r²SCAN+rVV10 predicts that BiGe4Te5 (Immm) has a total magnetic moment per atom of 0.00 μB per atom.
r²SCAN+rVV10 predicts that TiCu3P2 (P21/c) has a ΔHf of -0.47 eV/atom.
HSE06 gives Ba2(VO)3(PF6)F12 (R32) a total magnetic moment per atom of 0.00 μB per atom.
HSE06 predicts that BiCr2O5 (P21/c) has a computed Eg (direct) of 2.42 eV.
r²SCAN+U predicts that monoclinic WO2 has a ΔHf of -1.95 eV/atom. In the lab, it shows a formation enthalpy of -589.5 kJ/mol (monoclinic, 298 K).
r2SCAN predicts that ThB (Pnma) (no spin) has a ρ_calc of 10.24 g/cm^3, a cohesive energy of 6.35 eV/atom and an electronic density of states at the Fermi level N(EF) of 0.772 per eV per atom.
r2SCAN gives the (103) surface of Mo2Si (I4/mcm) a surface energy of 2.79 J/m2.
r²SCAN+U gives Pb2MnO4 (P-421c) a computed bandgap energy of 1.68 eV.
r2SCAN gives Ru2SiO6 (Pnma) a maximum on-site magnetic moment of 0.73 μ_B, a saturation magnetic polarisation Js of 0.00 T and an energy of the lowest non-ferromagnetic order relative to the ferromagnetic state of -91 meV per magnetic atom.
r²SCAN+U predicts that Ag2NiCl6 (C2/m) has a V/N of 24.1 Å³/atom.
r2SCAN predicts that SrSc2SiO6 (P-1) has a V/N of 13.2 Å³/atom.
r²SCAN+U gives Cu2O(SeO3) (Cc) a B0 of 87 GPa. When Cu2O(SeO3) (cubic, P213) is measured, the bulk modulus is 74.8 GPa (quoted from earlier high-pressure experiment).
r2SCAN predicts that Sc2MoFe3 (R-3m) has a V/N of 15.4 Å³/atom.
r2SCAN predicts that Ti7Si3 (Fmmm) has a ΔHf of -0.63 eV/atom.
r2SCAN gives Ti3B (Pmn21) a total magnetic moment per atom of 0.00 μB per atom.
r²SCAN+rVV10 predicts that Ni2Cr2Se5 (C2/m) has a V/N of 18.5 Å³/atom.